r2SCAN+rVV10 gives ZrPo in P63/mmc (remark: doubtful: it includes the strain energy of another functional's geometry) a ΔEf of -0.37 eV atom⁻¹.
GGA-PBEsol gives pyrite-type GeN2 in Pa-3 (-2% uniaxial strain along [111]) a mean atomic volume of 8.4 Å^3/atom.
TM gives Cu8Sn in I4/mmm a near-Fermi-level density of states (DOS, window half-width ≈ 0.2 eV) of 0.297 states/eV per atom.
HSE predicts that MgCu2SiTe4 in Amm2 (remark: doubtful: it includes the strain energy of another functional's geometry) has a ΔEf of -0.31 eV atom⁻¹.
HSE gives Sc2Cu2S5 in P42/m a ΔEf of -1.02 eV atom⁻¹.
r²SCAN predicts that Y6As2SbBi3 in C2/m (pressure: 3 GPa) has a maximum distance from Sb to its first-shell neighbors of 3.049 angstrom and a relative change in volume ΔV/V0 of -4.154 %.
r2SCAN+D3(BJ) predicts that CuInI4 in C2/m (pressure: 8 GPa) has a mean atomic volume of 27.3 Å^3/atom.
r²SCAN gives Rb3NbO8 in I-42m (in the unit cell of K3NbO8) a static εr of 6.5.
r²SCAN predicts that LaAg4Al2 in I4/mmm has a ΔEf of -0.27 eV atom⁻¹.
PET-OMat-S (machine-learned potential) predicts that Ti3C2Si in P63/mmc has a mean atomic volume of 12.1 Å^3/atom. In the lab, it shows a volume of 11.96 Å³/atom (diffraction).
HSE06+D3(BJ) gives V2Sn3Se10 in P-3m1 (pressure: 4 GPa) a calculated energy band gap of 0.00 eV.
r²SCAN predicts that BaPtO3 in Cmcm has a mean atomic volume of 13.8 Å^3/atom.
PET-MAD-S 1.6 (machine-learned potential) predicts that MgTcF6 in R-3 has a modulus of rigidity (Hill average) of 23.62 GPa, a Hill-averaged Young's modulus of 51.95 GPa, an elastic stiffness constant C11 of 45.24 GPa, an elastic stiffness constant C12 of -11.14 GPa, an elastic stiffness constant C13 of 22.31 GPa and an elastic stiffness constant C33 of 82.92 GPa.
MACE-MPA-0 (machine-learned potential) gives Pt5PbGe in P4/mmm a ΔEf of -0.23 eV atom⁻¹.
r²SCAN predicts that Ag5Au2 in C2/m (biaxial ε∥ = +1%, (100) plane) has a calculated energy band gap of 0.00 eV.
DFT-LDA gives CH7Ga3O in P-1 (remark: doubtful: it includes the strain energy of another functional's geometry) a ΔEf of 0.07 eV atom⁻¹.
EAM (force field) gives Ti2Co2Al in Immm (remark: doubtful: it relaxed to a cell whose proportions differ from the given one's by over 8%; without LO-TO splitting) a maximum zone-center phonon frequency (no LO-TO splitting) of 333 cm-1.
GGA-PBEsol gives Y4Au3Sb in I4/mmm (remark: without LO-TO splitting) a maximum zone-center phonon frequency (no LO-TO splitting) of 173 cm-1.
GGA-PBEsol predicts that MoPdS4 in P21/c has a calculated energy band gap of 0.00 eV.
GGA-PBEsol gives LaGdNi4Ga2 in P-6m2 a mean atomic volume of 16.9 Å^3/atom.
HSE gives Pb4PBiS in I4mm (pressure: 1 GPa) (remark: doubtful) a calculated min. direct gap of 0.413 eV.
TPSS predicts that Nb2RuPd3Si4 in P-4m2 (pressure: 15 GPa) has a calculated energy band gap of 0.00 eV.
r²SCAN predicts that PuSn3 in Pm-3m (remark: not the ground state) has a near-Fermi-level density of states (DOS, window half-width ≈ 0.2 eV) of 0.958 states/eV per atom, an average Fermi velocity of 3.406 10⁵ m/s, a spin polarization ratio near the Fermi energy of 54.24 % and a largest on-site spin moment of 5.275 Bohr magnetons.
r²SCAN predicts that Ag2CuInS4 in I-42m has a mean atomic volume of 21.9 Å^3/atom.
HSE06+D3 predicts that C4H4Cl2HgN2O in P21/c (pressure: 4.5 GPa) has a me* of 1.45 mₑ.
PBEsol+DMFT gives NiMoCl6 in R-3 a max. long-lived d moment (PM state) of 1.854 Bohr magnetons and a maximum equal-time d-shell moment of 2.316 Bohr magnetons.
rev-vdW-DF2 gives Al6Te2Se3S in P3m1 (-2% biaxial strain in the (0001) plane) a hole effective mass (harmonic mean over directions) of 0.319 mₑ, an E_strained − E_unstrained of 7.222 meV/atom and a mean biaxial stress (tension positive) of -2.211 GPa.
r²SCAN gives AuSn2Sb3 in Cc a mean atomic volume of 33.8 Å^3/atom.
PET-OMat-S (machine-learned potential) gives AgIn3As2Te2 in P-4m2 (+1.5% shear deformation between [001] and [100]) an E_strained − E_unstrained of 0.545 meV/atom and a σ_shear of 0.359 GPa.
GW (G₀W₀@r2SCAN) gives ordered MgTe0.2Se0.8 in Immm (biaxial ε∥ = +1%, (100) plane) a calculated energy band gap of 1.94 eV.
optB86b-vdW+SOC gives SrFe2O6 in P-31m (remark: not the ground state; doubtful: the gap is so narrow that the bands may be crossed or inverted) a calculated energy band gap of 0.06 eV.
r²SCAN gives VAg8 in I4/mmm (spin-unpolarized) (remark: doubtful: it includes the strain energy of another functional's geometry) an energy relative to the solution obtained from ferromagnetic initial spins of 1192 meV per V atom.